Within DFT-LDA, Al$_{5}$SeS$_{4}$ in Immm, orthorhombic (remark: doubtful: it includes the strain energy of another functional's geometry) is found to have an energy of formation of -0.65 eV/atom.

TiNi$_{2}$Sb in Fm$\bar{3}$m, cubic was studied in r2SCAN meta-GGA (remark: doubtful: it includes the strain energy of another functional's geometry), where its energy of formation equals -0.37 eV/atom.

GaAlN$_{2}$ in P3m1, trigonal (25% unlike-species pairs, P3m1 ordering) was studied in HSE06 hybrid DFT, where its theoretical band gap equals 3.88 eV.

Mn6Cu2In in Immm was studied in BLYP (remark: not the ground state; doubtful), where its theoretical band gap equals 0.00 eV.

Within PET-OMAD-S (machine-learned potential), AgSnTlS3 in Cmcm (+0.8% biaxial strain in the (001) plane) is found to have a volume of 23.0 Å³/atom.

Within HSE06 hybrid DFT, Zn$_{3}$Sb$_{2}$ (trizinc diantimonide) in P$\bar{3}$m1, trigonal is found to have a density of states within about 0.2 eV of the Fermi level of 0.219 states/eV per atom.

Mn$_{2}$Au$_{3}$ in I4/mmm, tetragonal (biaxially strained by +3% in the (001) plane) was studied in DFT-LDA, where its density of states within about 0.2 eV of the Fermi level equals 0.496 states/eV per atom, its spin polarisation near the Fermi level equals -33.03 %, its largest spin moment on one atom equals 3.603 μB, its energy relative to the unstrained cell equals 14.41 meV/atom and its mean in-plane stress, positive in tension equals 5.220 GPa.

Within r2SCAN meta-GGA, AlSc4N5 in I4/m is found to have a hole mass (harmonic mean over directions) of 0.385 m_e, a shear modulus (Hill average) of 163.7 GPa, a Young's modulus (Hill average) of 392.9 GPa, an elastic constant C11 of 422.1 GPa and an elastic constant C12 of 119.8 GPa.

Within r2SCAN meta-GGA, Fe7SnAl4 in P-3m1 is found to have a theoretical band gap of 0.00 eV.

Within r2SCAN meta-GGA, RbCdCl$_{2}$Br in P4/mmm, tetragonal (uniaxially strained by +2% along [001], zero transverse strain) is found to have an energy relative to the unstrained cell of 1.654 meV/atom and a uniaxial stress, positive in tension of 1.062 GPa.

BaCu$_{4}$As$_{2}$ in R$\bar{3}$m, rhombohedral (biaxially strained by +0.8% in the (0001) plane) was studied in HSE06 hybrid DFT, where its density of states within about 0.2 eV of the Fermi level equals 0.119 states/eV per atom.

Within r2SCAN meta-GGA, IrO$_{3}$ (iridium trioxide) in R$\bar{3}$c, rhombohedral (biaxially strained by -1% in the (11$\bar{2}$0) plane) is found to have a lattice constant a of 4.795 Å, a lattice constant c of 12.66 Å, a density of 9.429 g/cm³, a mean distance to the nearest neighbour of 1.911 Å, a shortest distance from O to its first shell of neighbours of 1.909 Å and a longest distance from O to its first shell of neighbours of 1.916 Å.

Within MACE-MPA-0 (machine-learned potential), SC16 gallium arsenide in Pa$\bar{3}$, cubic (uniaxial [110] strain of -1%) is found to have a volume of 22.0 Å³/atom. In the lab, unstrained GaAs (F-43m) shows a volume of 22.59 Å³/atom (diffraction).

modified spinel zinc silicate was studied in DFT (PBEsol), where its mean electron mass equals 0.30 m_e.

Within DFT-LDA, C$_{9}$H$_{8}$BrNTe in P$\bar{1}$, triclinic (remark: doubtful: it includes the strain energy of another functional's geometry) is found to have an energy of formation of 0.06 eV/atom.

RbNiO$_{6}$I in P312, trigonal (under 6 GPa) was studied in HSE06 hybrid DFT (remark: doubtful: two programs disagree under PBEsol), where its lattice constant a equals 4.873 Å.